With DFT-PBEsol, we obtain for tetragonal KCd$_{2}$AlSe$_{4}$ in I$\bar{4}$, no. 82 (P = 2 GPa) a minimum optical phonon frequency ω$_{min}$ at the Γ point (imaginary modes negative) of 15.56 1/cm.

Calculations on CaGa2O4 in P21/m (on the lattice of CaAl2O4) with DFT-HSE06 yield a calculated lowest direct bandgap of 5.929 eV.

Calculations on tetragonal NaLiCdTiO$_{4}$ in I$\bar{4}$, no. 82 ((001) in-plane biaxial strain of +1.5%) with CHGNet 0.3.0 (machine-learned potential) yield a strain-induced change in total energy of 0.714 meV atom⁻¹ and a mean biaxial stress (tension positive) of 0.548 GPa.

With DD-r2SCANH, we obtain for tetragonal CsCaAs in P4/nmm, no. 129 a calculated VBM–CBM gap of 2.7 eV.

With HISS, we obtain for tetragonal ordered GaP$_{0.8}$Sb$_{0.2}$ in I$\bar{4}$m2, no. 119 a calculated VBM–CBM gap of 1.7 eV.

Calculations on HfTi4S10 in C2/m with r2SCAN+rVV10+SOC (remark: doubtful: it includes the strain energy of another functional's geometry) yield an E$_{form}$ of -1.6 eV/atom.

With DFT-r2SCAN, we obtain for trigonal ordered SnS$_{1.5}$Te$_{0.25}$Se$_{0.25}$ in P3m1, no. 156 (remark: doubtful) an average ε$_{∞}$ of 7.863 and a long-wavelength refractive index n$_{∞}$ averaged over polarisation directions of 2.804.

With DFT-PBEsol, we obtain for tetragonal ordered AlP$_{0.8}$As$_{0.2}$ in I$\bar{4}$m2, no. 119 (P = 4 GPa) (remark: without LO-TO splitting) a highest optical phonon frequency at Γ of 487 1/cm.

Calculations on tetragonal TiZr$_{2}$Zn$_{3}$ in P4/mmm, no. 123 with HISS yield an electronic density of states near the Fermi level (within about 0.2 eV) of 0.232 states/eV per atom.

Calculations on trigonal Cd$_{2}$BeSSe$_{2}$ in P3m1, no. 156 with DFT-r2SCAN yield a theoretical density of 4.960 g/cm3, a mean nearest-neighbour (NN) spacing of 2.378 Å, a lattice parameter a of 4.031 Å, a lattice constant c of 10.09 Å and an average nearest-neighbor distance at the 4-coordinate Be site of 2.329 Å.

With DFT-r2SCAN, we obtain for tetragonal Sr$_{2}$IrH$_{5}$ in I4mm, no. 107 (+3.6% [001] uniaxial strain) a minimum optical phonon frequency ω$_{min}$ at the Γ point (imaginary modes negative) of 110.9 1/cm.

With DFT-HSE06, we obtain for MgBe2ZnS4 in P-42m (-1% biaxial strain in the (001) plane) a calculated lowest direct bandgap of 4.153 eV, a strain-induced change in total energy of 1.285 meV atom⁻¹ and a mean biaxial stress (tension positive) of -1.185 GPa.

Calculations on rhombohedral ordered Cd$_{0.4}$Hg$_{0.2}$Mg$_{0.4}$S in R3m, no. 160 with DFT-HSE06 yield an average volume per atom of 24 Å^3/atom.

With DFT-HSE06, we obtain for tetragonal KS$_{8}$ in I4/mmm, no. 139 an average volume per atom of 32 Å^3/atom.

With mBEEF, we obtain for cubic Nb$_{3}$Rh in Pm$\bar{3}$n, no. 223 an electronic density of states near the Fermi level (within about 0.2 eV) of 0.654 states/eV per atom.

With DFT-r2SCAN, we obtain for rhombohedral KAlC$_{2}$O$_{6}$ in R$\bar{3}$, no. 148 (remark: doubtful) a directional harmonic mean hole mass ⟨1/m$_{h}$*⟩⁻¹ of 4.117 m₀.

With DFT-PBEsol, we obtain for orthorhombic Ca$_{4}$NAsTe in Cmcm, no. 63 a minimum optical phonon frequency ω$_{min}$ at the Γ point (imaginary modes negative) of 48.59 1/cm.

Calculations on orthorhombic Ba$_{6}$SrCa$_{2}$Zn$_{3}$ in Cmm2, no. 35 ((001) in-plane biaxial strain of +3%) with r2SCAN+rVV10 yield an electronic density of states near the Fermi level (within about 0.4 eV) of 1.143 states/eV per atom and a mean biaxial stress (tension positive) of 0.839 GPa.

With r2SCAN+D3(BJ), we obtain for rhombohedral ordered ScSi$_{0.5}$Ge$_{0.5}$Se$_{3}$ in R3, no. 146 ((0001) in-plane biaxial strain of -1.5%) an average volume per atom of 24 Å^3/atom.

With PET-OMat-S (machine-learned potential), we obtain for monoclinic ordered Ba$_{1.5}$Sr$_{0.5}$MgS$_{3}$ in Cm, no. 8 a minimum optical phonon frequency ω$_{min}$ at the Γ point (imaginary modes negative) of 55.62 1/cm.

Calculations on rhombohedral Ca$_{2}$TeI$_{2}$ in R$\bar{3}$m, no. 166 with DFT-HSE06 yield a calculated VBM–CBM gap of 3.4 eV.

With r2SCAN+D3(BJ), we obtain for monoclinic HfTaSe$_{2}$Te$_{2}$ in P2/m, no. 10 a calculated VBM–CBM gap of 0.0 eV.

In experiments on SnTe (Fm-3m), the band gap is 0.2 eV. With MS1, we obtain for hexagonal SnTe (stannous telluride) in P6$_{3}$/mmc, no. 194 a calculated VBM–CBM gap of 0.3 eV.

Calculations on cubic HfCuSn in F$\bar{4}$3m, no. 216 with DFT-HSE06 yield a bulk modulus B$_{0}$ of 117 GPa.